PbTaSe2 (P-6m2): calculated and measured properties

Band gap
- measured: 0 eV (a metal, no gap)
- calculated, rev-vdW-DF2: 0.00 eV
- calculated, r2SCAN+rVV10: 0.00 eV
- calculated, r2SCAN+SOC: 0.00 eV
- calculated, AM05: 0.00 eV
- calculated, revPBE: 0.00 eV
- calculated, MS-PBEl: 0.00 eV
- calculated, PW91: 0.00 eV
- calculated, hybrid DFT (HSE06): 0.00 eV
- calculated, PBE+SOC: 0.00 eV
- calculated, DFT (r2SCAN): 0.00 eV
- calculated, DFT (PBEsol): 0.00 eV
- calculated, MS2: 0.00 eV
- calculated, DFT (LDA): 0.00 eV
- calculated, DFT (PBE): 0.00 eV

Lattice constant a
- measured: 3.45 Å (alpha phase, hexagonal, X-ray diffraction)
- measured: 3.44 Å (diffraction)
- calculated, r2SCAN0: 3.443 Å
- calculated, SCAN: 3.45 Å
- calculated, rVV10: 3.51 Å
- calculated, DFT (LDA): 3.395 Å
- calculated, DFT (PBE): 3.481 Å
- calculated, PBE0: 3.447 Å
- calculated, r2SCAN+D4: 3.454 Å
- calculated, hybrid DFT (HSE06): 3.45 Å
- calculated, rev-vdW-DF2: 3.457 Å
- calculated, revPBE: 3.506 Å
- calculated, DFT (r2SCAN): 3.469 Å
- calculated, DFT (PBEsol): 3.422 Å
- calculated, r2SCAN+rVV10: 3.447 Å
- calculated, HSE06+D3: 3.383 Å

Lattice constant c
- measured: 9.35 Å (diffraction)
- measured: 9.353 Å (295 K, powder X-ray diffraction)
- calculated, DFT (r2SCAN): 9.413 Å
- calculated, vdW-DF3-opt2: 9.414 Å
- calculated, DFT (PBEsol): 9.345 Å
- calculated, optB86b-vdW: 9.421 Å
- calculated, B3LYP: 9.532 Å
- calculated, r2SCAN+D4: 9.379 Å
- calculated, PBE0: 9.41 Å
- calculated, BEEF-vdW: 9.569 Å
- calculated, BLYP: 9.697 Å
- calculated, DFT (PBE): 9.504 Å
- calculated, HSEsol: 9.32 Å
- calculated, hybrid DFT (HSE06): 9.409 Å
- calculated, DFT (LDA): 9.263 Å
- calculated, RPBE: 9.622 Å